{"formula": "Cd5SSe4", "sg": "R3m", "xc": "PBEsol", "calculated electronic band gap [eV]": 0.50}
{"formula": "Ni3In", "sg": "Pm-3m", "case": "-2.4% uniaxial strain along [001]", "xc": "PBEsol", "remark": "without LO-TO splitting", "highest phonon wavenumber at q = 0 (without LO–TO splitting) [cm-1]": 263}
{"formula": "Sn3Ge4C", "sg": "P3m1", "case": "at 3 GPa", "xc": "PBEsol", "remark": "without LO-TO splitting", "highest phonon wavenumber at q = 0 (without LO–TO splitting) [cm-1]": 581}
{"formula": "Mg2RuGa3", "sg": "#166", "xc": "PBEsol+DMFT", "max. long-lived d moment (PM state) [Bohr magnetons]": 0.098, "highest instantaneous on-site magnetic moment of the d electrons [Bohr magnetons]": 1.382, "quasiparticle mass renormalisation": 1.081}
{"formula": "Na2PbHgCl6", "sg": "#146", "case": "-0.75% strain applied along the [1-100] axis", "xc": "r2SCAN", "softest optical mode frequency at q = 0 (negative if unstable) [cm-1]": 51.09, "relative permittivity εr (electronic contribution, averaged over directions)": 3.515, "zero-frequency electronic refractive index (directional average)": 1.875}
{"formula": "GaAsO4", "sg": "I-4", "xc": "r2SCAN", "remark": "without LO-TO splitting", "highest phonon wavenumber at q = 0 (without LO–TO splitting) [cm-1]": 921}
{"formula": "Y2Ge2O7", "sg": "#12", "xc": "HSE06", "calculated lowest direct band-gap energy E_dir [eV]": 5.941}
{"formula": "Hg2SiGePAs3", "sg": "#1", "xc": "PBEsol", "formation enthalpy [eV/atom]": 0.00}
{"formula": "Ag3SnF7", "sg": "#8", "xc": "DD-PBE0", "calculated lowest direct band-gap energy E_dir [eV]": 4.278}
{"formula": "ordered In0.75Ga0.25N", "sg": "#215", "xc": "HISS", "remark": "without LO-TO splitting", "highest phonon wavenumber at q = 0 (without LO–TO splitting) [cm-1]": 657}
{"formula": "Zr3Ir2CuAl3", "sg": "#189", "xc": "HSE06", "calculated electronic band gap [eV]": 0.00}
{"formula": "AuSnBi", "sg": "#216", "xc": "MACE-MPA-0 (machine-learned potential)", "softest optical mode frequency at q = 0 (negative if unstable) [cm-1]": 74.77}
{"formula": "scheelite-type CaMoO4", "sg": "I41/a", "xc": "r2SCAN", "formation enthalpy [eV/atom]": -2.76, "experiment": "formation enthalpy = -1546 kJ/mol (298 K, Kubaschewski's thermochemical tables)"}
{"formula": "SiH3Cl", "sg": "#31", "xc": "HSE06+BSE", "binding energy of the first direct exciton [eV]": 1.761, "lowest bright exciton energy [eV]": 4.923, "real part of the complex refractive index at 589 nm with excitonic effects": 1.736}
{"formula": "LiSi2P3", "sg": "#44", "xc": "SCAN+rVV10", "volume [A^3/atom]": 18.7}
{"formula": "wurtzite ZnSe", "xc": "PET-OMat-S (machine-learned potential)", "mean phonon thermal conductivity κph at a temperature of 300 K [W/(m K)]": 13.88, "lattice thermal conductivity κ⊥ (normal to c) at 300 K [W/(m K)]": 13.63, "c-axis lattice thermal conductivity at 300 K [W/(m K)]": 14.37, "average lattice thermal conductivity of the isotopically pure crystal at 300 K [W/(m K)]": 14.55, "experiment": "ZnSe (F-43m): thermal conductivity = 0.19 W/(cm K) (298 K), thermal conductivity = 18 W/(m K) (polycrystal, CVD); ZnSe (cubic, F-43m): thermal conductivity = 18 W/(m K) (single crystal)"}